trigonal GaAl2N3 in P3m1, trigonal ((10-10)-plane biaxial strain: +0.75%) was studied in GGA-PBEsol, where its calculated min. direct gap equals 2.818 eV. As measured, GaAl2N3 (alloy, P63mc) has a band gap of 4.87 eV (film, optical transmittance and reflectance). TaVS5 in Cmmm was studied in LDA (remark: doubtful: it includes the strain energy of another functional's geometry), where its E_form equals -0.5 eV per atom. Within LDA, orthorhombic Y4Al4Ge3Si in Amm2, orthorhombic is found to have a density of states within about 0.4 eV of the Fermi energy of 0.295 states/eV per atom. Within vdW-DF-C09, orthorhombic ordered W0.5Mo0.5O3 in Cmm2, orthorhombic (uniaxial strain ∥ [100]: -1%) is found to have a calculated band gap of 0.9 eV. orthorhombic lead zirconium oxide in Amm2, orthorhombic (uniaxial ε_[010] = +1.5%, ε⊥ = 0) was studied in GGA-PBEsol, where its strain-induced change in total energy equals 2.147 meV atom⁻¹ and its uniaxial stress (+ tensile, − compressive) equals 3.543 GPa. Within PET-OMat-S+D3(BJ) (machine-learned potential), zinc-blende AlP in F-43m (+2.4% uniaxial strain along [110]) is found to have a strain-induced change in total energy of 4.220 meV atom⁻¹ and a uniaxial stress (+ tensile, − compressive) of 2.793 GPa. cubic Mg2CuGe in F-43m, cubic was studied in AM05, where its density of states within about 0.2 eV of the Fermi energy equals 0.431 states/eV per atom and its Fermi-surface average of vF equals 9.102 10⁵ m/s. Within PBE+D3(BJ), hexagonal ordered Mo0.5W0.5Te2 in P-6m2, hexagonal (at p = 3 GPa) is found to have a V/N of 23 A^3/atom.